DFT results

[EAM (force field)] hcp Ag [P6₃/mmc]: volume = 17.0 Å³/atom; vs experiment: volume = 17.81 Å³/atom (diffraction)
[PBE] Cu1 La1 O4 Y1 [Aem2], (010) plane strained biaxially by +2.4%, remaining dimensions unchanged: density of states within about 0.4 eV of the Fermi level = 0.159 states/eV per atom, energy relative to the unstrained cell = 12.78 meV/atom, mean in-plane stress, positive in tension = 6.393 GPa
[PBE] pyrite-type PdS₂ [Pa-3]: energy of formation = -0.20 eV/atom; vs experiment: PdS2 (Pbca): formation enthalpy = -81 kJ/mol (298 K, thermochemical tables)
[r2SCAN] O3 Pb1 Zr1 [Amm2], under biaxial strain of +0.8% in the (001) plane: mean electron mass = 0.35 m_e
[PBE] cubic GeTe [Fm-3m]: hole mass (harmonic mean over directions) = 0.033 m_e; vs experiment: GeTe (R3m): hole mass = 0.3 m_e (2e+20 carriers per cm³, density-of-states)
[optB88-vdW] Ge2Bi2Se2Te3 [Cm] (remark: doubtful: it includes the strain energy of another functional's geometry): energy of formation = -0.15 eV/atom
[vdW-DF2] Ga2Al2SnO8 [C2/m], -1% biaxial strain in the (001) plane: computed band gap = 2.81 eV
[PBE] GaB2N2P [P3m1], on the lattice of AlB2N2P: computed smallest direct gap = 0.931 eV
[PBEsol] Li4Cl3Br [C2/m], +2.4% biaxial strain in the (010) plane: volume = 17.7 Å³/atom
[PBE+D3(BJ)] Cl8 In1 Ta1 [P2]: lattice constant a = 5.906 Å, lattice constant b = 7.831 Å, lattice constant c = 6.089 Å, density = 3.456 g/cm³, mean distance to the nearest neighbour = 2.344 Å, β of the conventional cell = 98.73 °
[PBEsol] Tl4As3 [R-3m]: volume = 25.4 Å³/atom
[r2SCAN] ordered NaTa₀.₅Nb₀.₅O₃ [P4/mmm]: computed band gap = 2.07 eV